DFT results

BiPdCo₂ (P3)
functional: r2SCAN+rVV10
density: 10.76 g/cm³
energy above competing phases: 97 meV/atom
cohesive energy: 4.30 eV/atom
states at Fermi level: 0.60 per eV per atom

Rh₂CuO₄ (Pnma)
functional: r2SCAN+U
gain of a spin spiral over the lowest collinear order: 0.0 meV per magnetic atom
twist of the spin spiral: 0 ° per nm
angle from collinear of the spiral's nearest spins that turn: 0.00 °

AlMnF₇ (Pmmn)
functional: r2SCAN+U
mass that the first step gives off as F2: 8.8 %

thallium hexachlorostannate (Fm3̄m)
functional: the RPA on the volume (on r2SCAN's orbitals)
volume by the RPA: 26.97 Å³ per atom
measured: volume = 27.53 Å³/atom (diffraction)

Mo₃InYO₈ (R3̄m)
functional: r2SCAN+rVV10
formation energy: -2.33 eV per atom

Bi2Mg10Te7 (P21)
functional: HSE06 hybrid DFT
calculated least direct gap: 2.01 eV

WBaF₈ (Pna2₁)
functional: r2SCAN meta-GGA
volume: 14.3 Å³ per atom

LiMn2In (F-43m)
functional: r2SCAN meta-GGA
largest atomic moment: 4.13 μB
magnetisation: 0.05 T
size of the spin polarisation at Fermi level: 29 %
lead of parallel spins over the best other order: -296 meV per magnetic atom

Pb3Os2O8 (P2/m), (10-2) surface
functional: r2SCAN meta-GGA
remark: may be polar
surface energy: 0.41 J/m²

CoYC (Cmcm)
functional: r2SCAN meta-GGA
shear modulus: 52 GPa
Young's modulus: 137 GPa

NaLiGe2 (I-42d), no spin
functional: r2SCAN meta-GGA
calculated band gap: 0.88 eV

Cr₆C (Cmcm)
functional: r2SCAN meta-GGA
density: 7.35 g/cm³
cohesive energy: 3.86 eV/atom

MnCrSiO4 (P21/c)
functional: r2SCAN+U
density: 4.08 g/cm³

tellurium(IV) oxide (P4̄2₁m)
functional: r2SCAN+D4
calculated least direct gap: 4.20 eV
measured: TeO2 (alpha-TeO2 (paratellurite), P41212): smallest direct gap = 3.79 eV (powder, diffuse reflectance spectroscopy)

BaAg2MnO6 (P-1)
functional: r2SCAN meta-GGA
formation energy: -1.32 eV per atom

MnCr2O4 (Fd-3m)
functional: r2SCAN+U
density: 4.91 g/cm³
energy above competing phases: -46 meV/atom
measured: density = 4.97 g/cm³ (spinel)

CaNaSb (P4/nmm)
functional: r2SCAN meta-GGA
volume: 29.3 Å³ per atom

AgSi2Te4 (C2), no spin
functional: r2SCAN+rVV10
density: 5.43 g/cm³
cohesive energy: 3.23 eV/atom
states at Fermi level: 0.189 per eV per atom

GaZn₄AgCu₄ (P4/m)
functional: a learned potential, Reuss's bound at 300 K, on a structure that the potential relaxed and DFT didn't
Reuss bulk modulus at 300 K by a learned potential: 110.2 GPa

Mn3S4 (P-1)
functional: r2SCAN+rVV10
formation energy: -0.97 eV per atom

BeLaAs₂ (P4/nmm)
functional: r2SCAN meta-GGA
magnetic moment: 0.00 μB per atom

W₂MgCN₂ (P6₃/mmc)
functional: r2SCAN meta-GGA
density: 12.04 g/cm³
energy above competing phases: 0 meV/atom
cohesive energy: 6.58 eV/atom
states at Fermi level: 0.05 per eV per atom

Ti5As2 (Pnma)
functional: r2SCAN+rVV10
formation energy: -0.77 eV per atom

Mn₃MoSm₂Ge₄ (C222)
functional: r2SCAN meta-GGA
bulk modulus: 96 GPa